According to GFN1-xTB (tight binding), monoclinic WMoS₂Se₂ [Pm] (remark: doubtful: it relaxed to a cell whose proportions differ from the given one's by over 8%) has a V/N of 18.0 A^3/atom.
At the MACE-MPA-0 (machine-learned potential) level, monoclinic Ag₃Cu₃Sn₂ [Pm] (ε_biax = -2% in the (100) plane) shows a V/N of 16.8 A^3/atom.
At the EAM (force field) level, monoclinic Co₂AgCu [P2/m] shows a V/N of 13.1 A^3/atom.
According to GGA-PBE, cubic KBiSn₂O₆ [Fm-3m] has a V/N of 13.7 A^3/atom.
As measured, unstrained AlN (P63mc) has a volume of 10.43 Å³/atom (diffraction). At the PET-OMat-S (machine-learned potential) level, AlN (ε_[0001] = +2%, uniaxial) shows a V/N of 10.8 A^3/atom.
According to GGA-PBEsol, tetragonal TaVS₅ [I4mm] has a V/N of 30.9 A^3/atom.
According to SevenNet-l3i5 (machine-learned potential), tetragonal Sr₂HfMnO₆ [P4/mmm] (remark: not the ground state) has a V/N of 13.1 A^3/atom.
Experimentally, AgF (Fm-3m) has a volume of 14.89 Å³/atom (diffraction). At the PBE+D3 level, rock-salt AgF [Fm-3m] shows a V/N of 15.8 A^3/atom.